formula  space group  system  experiment  method  remark  result
Ge9Si  I-4m2  -  -  PBEsol  -  lowest zone-center optical phonon frequency (negative if imaginary) 61.05 cm-1
B20 CoGe  P213  -  -  r2SCAN  -  lowest zone-center optical phonon frequency (negative if imaginary) 144.2 cm-1
CuRu  Pm-3m  -  -  AM05  -  cell volume per atom 12 Å³ per atom
La2TiScO6  P4/mmm, no. 123  -  -  revPBE  -  calculated bandgap 0.0 eV
Zr3MoSi4  Pm  -  -  MACE-MPA-0 (machine-learned potential)  -  G_Hill 94.62 GPa; modulus of elasticity (Hill average) 235.6 GPa
Zn3SSeTe  P3m1, no. 156  -0.75% equibiaxial strain in (0001)  -  Stillinger-Weber (force field)  -  cell volume per atom 24 Å³ per atom
AgAl5Te8  F-43m, no. 216  -  -  PET-MAD-S 1.6 (machine-learned potential)  -  heat of formation -0.5 eV per atom
CuIn4  C2/m, no. 12  external pressure of 1.5 GPa  -  PW91  -  density of electronic states g(E) within roughly 0.2 eV on either side of the Fermi level 0.432 states/eV per atom
alpha-Sn  Fd-3m, no. 227  -  volume = 34.19 Å³/atom (diffraction)  PW91  -  cell volume per atom 36 Å³ per atom
In3N2As  Imm2, no. 44  +2% equibiaxial strain in (001)  -  PBEsol  -  distance from As to its farthest first-shell neighbor 2.624 Å; strain perpendicular to the (001) plane -2.708 %
Cd6SeSTe4  P3, no. 143  +2.4% axial strain along [1-100] at fixed cross-section  -  r2SCAN  -  direction-averaged hole mass mh (harmonic mean) 0.260 m_e; E_strained − E_unstrained 3.166 meV atom⁻¹; axial stress under uniaxial loading (tensile positive) 1.481 GPa
ordered Mg0.25Zn0.75Se  P3m1, no. 156  -  -  PBEsol  -  compression modulus 60 GPa
Li4GeCO6  C2, no. 5  external pressure of 16 GPa  -  r2SCAN  -  distance from O to its farthest first-shell neighbor 1.866 Å; volume strain εV -15.40 %
MgO  -  +3% axial strain along [111] at fixed cross-section  unstrained MgO (rock salt, Fm-3m): band gap = 7.7 eV  HSE06@PBE  -  calculated minimum direct band gap 6.119 eV
V2Se5  Cmmm  -  -  LAK  doubtful: it includes the strain energy of another functional's geometry  E − E(I4/mmm) -126.2 meV atom⁻¹
AuNiSn2  P3m1, no. 156  -  -  optB88-vdW  doubtful: it includes the strain energy of another functional's geometry  heat of formation -0.2 eV per atom
PbCdSnTe3  Cm, no. 8  -  -  PBE  -  heat of formation -0.4 eV per atom
V2MoRu3Si3  Amm2  -  -  r2SCAN  -  density of electronic states g(E) within roughly 0.2 eV on either side of the Fermi level 0.908 states/eV per atom
TiWAl  P-6m2, no. 187  -  -  MACE-MPA-0 (machine-learned potential)  -  heat of formation 0.0 eV per atom
alpha-TeO2  P4_12_12, no. 92  +1.5% equibiaxial strain in (100)  unstrained TeO2 (P41212): volume = 14.66 Å³/atom (diffraction)  PET-OMAD-S (machine-learned potential)  -  cell volume per atom 15 Å³ per atom
RbSrLaTeO6  F-43m, no. 216  external pressure of 6 GPa  -  HSE06@PBE  -  calculated minimum direct band gap 5.404 eV
ordered Si0.5Ge0.5  Imm2, no. 44  +1% equibiaxial strain in (010)  -  GFN1-xTB (tight binding)  doubtful: the gap is so narrow that the bands may be inverted  direction-averaged hole mass mh (harmonic mean) 0.183 m_e
Ba2CaHf3O9  Cmmm, no. 65  -  -  r2SCAN  -  calculated minimum direct band gap 4.391 eV
ordered In0.75Ga0.25As  R3m, no. 160  -  -  PBEsol  -  heat of formation -0.2 eV per atom